Simulation summary

When HfTa2C2 [R-3m] is calculated with GGA-PBEsol, the bulk modulus is 262 GPa. When Ba2ZnS3 [Pnma] is calculated with r²SCAN, the bulk modulus is 47 GPa. In the lab, CuMoO4 (γ, P-1) shows a bulk modulus of 68 GPa (powder, third-order Birch-Murnaghan fit, B0' = 3.1, high-pressure XRD). When CuMoO4 [Imma] is calculated with r2SCAN+U+rVV10, the bulk modulus is 68 GPa. We ran r²SCAN on MgAl7Sb8 [F-43m] and found that its bulk modulus is 52 GPa. When GdBi11Ge12Te36 [C2] is calculated with r2SCAN+rVV10, the bulk modulus is 23 GPa. When CoPt8 [Immm] is calculated with r²SCAN, the bulk modulus is 259 GPa. We ran r2SCAN+rVV10 on Na2Zr2In2N [P-3m1] and found that its bulk modulus is 48 GPa. When BaSc31S32 [P4/mmm] is calculated with r²SCAN, the bulk modulus is 102 GPa. When YVRu2 [P4/mmm] is calculated with r²SCAN, the bulk modulus is 169 GPa. We ran r2SCAN+rVV10 on HfWMoC2N2H2 [P3m1] and found that its bulk modulus is 137 GPa. Experimentally, Ti5Si3 (P63/mcm) has a bulk modulus of 140 GPa (single crystal, Hill average of elastic constants measured by resonance). When Ti5Si3 [P63/mcm] is calculated with GGA-PBEsol, the bulk modulus is 150 GPa. We ran r²SCAN on CsMg(BF4)3 [R-3] and found that its bulk modulus is 11 GPa. When ordered Hg0.5Cd0.25Zn0.25S [Pmm2] is calculated with r²SCAN, the bulk modulus is 63 GPa. We ran r²SCAN on WNiB [Pnma] and found that its bulk modulus is 336 GPa. We ran GGA-PBEsol on ThPt3 [P63/mmc] and found that its bulk modulus is 199 GPa. When Y3AsS3 [Pm-3m] is calculated with r2SCAN+rVV10, the bulk modulus is 82 GPa.